| compound | symmetry | case | functional | remark | result | measured |
|---|---|---|---|---|---|---|
| Li2BeSiO4 (lithium beryllium silicate) | C222_1 | - | DFT-r2SCAN | - | net magnetization 0.00 μ_B/atom | - |
| TiSn2O4 | P42/mbc | - | DFT-HSE06 | - | calculated E_g^dir 2.09 eV; mass per unit volume 5.38 g/cm³; energy above the lowest-energy combination of other phases 34 meV atom⁻¹ | band gap = 1.5 eV (powder, surface photovoltage spectroscopy) |
| Heusler Rh2MnSn | - | - | DFT-r2SCAN | - | shear modulus of elasticity 69 GPa; modulus of elasticity 185 GPa | - |
| lanthanum tin telluride La2SnTe | C2/c | - | r2SCAN+rVV10 | - | shear modulus of elasticity 29 GPa; modulus of elasticity 74 GPa | - |
| HfSbTe | Immm | - | r2SCAN+rVV10 | - | bulk modulus B_0 85 GPa | - |
| chalcopyrite BeSiAs2 | I-42d | - | r2SCAN0 | - | net magnetization 0.00 μ_B/atom | - |
| Ba3NiRuIrO9 | P-3m1 | - | DFT-r2SCAN | - | E_form -1.98 eV/atom | - |
| double perovskite Sr2ZnTeO6 | I4/m | - | AFQMC on cohesion (against r2SCAN) | - | AFQMC correction to E_coh -0.04 eV/atom | - |
| B4C (boron carbide) | Cm | - | DFT-r2SCAN | - | bulk modulus B_0 246 GPa | B4C (R-3m): bulk modulus = 241 GPa (polycrystal, 295 K, ultrasonic pulse-echo overlap) |
| Na2CdSiO4 | I-42m | - | DFT-r2SCAN | - | mass per unit volume 3.84 g/cm³; energy above the lowest-energy combination of other phases 48 meV atom⁻¹ | - |
| CaFeO2 | P-421m | - | r2SCAN+U | - | bulk modulus B_0 113 GPa | - |
| Al2AsP | P-4m2 | (113) surface plane | DFT-r2SCAN | - | γ_surf 1.18 J/m² | - |
| radium calcium hydride Ra6Ca7H26 | C2/m | - | DFT-r2SCAN | - | net magnetization 0.00 μ_B/atom | - |
| Ti3RhC2 | P63/mmc | (20-21) surface | DFT (LDA) | - | γ_surf 2.57 J/m² | - |
| copper chromium oxide Cu6CrO8 | Fm-3m | - | DFT-HSE06 | - | volume 12.2 Å³/atom | - |
| magnesium palladium telluride MgPdTe | F-43m | - | DFT-r2SCAN | - | relative energy of the ZrBeSi-type structure 281 meV atom⁻¹ | - |
| barium copper vanadium fluoride Ba2Cu2VF12 | P-1 | - | r2SCAN+U | - | bulk modulus B_0 57 GPa | - |
| hafnium vanadium germanide HfVGe | I4/mmm | (112) surface plane | DFT-r2SCAN | - | E_vac − E_F 4.33 eV | - |
| LiTcO4 | I-4 | - | r2SCAN+rVV10 | - | shear modulus of elasticity 2 GPa; modulus of elasticity 4 GPa | - |
| Cs3ScF6 (cesium hexafluoroscandate) | P4/mnc | - | r2SCAN+rVV10 | - | volume 21.4 Å³/atom | - |
| chalcopyrite BeSnAs2 | - | - | r2SCAN+rVV10 | - | bulk modulus B_0 70 GPa | - |
| yttrium iridium germanide Y2Ir2Ge | Immm | - | DFT-r2SCAN | - | net magnetization 0.00 μ_B/atom | - |
| YBO3 (yttrium borate) | R-3c | (10-17) surface plane | DFT-r2SCAN | perhaps lowered by a distortion | γ_surf 1.03 J/m² | - |
| zirconium lead carbide Zr2PbC | P6_3/mmc | compare: elements | DFT-PBEsol | - | V_0 (PBEsol) 18.17 Å³/atom; formation energy calculated with the PBEsol functional -0.762 eV/atom | - |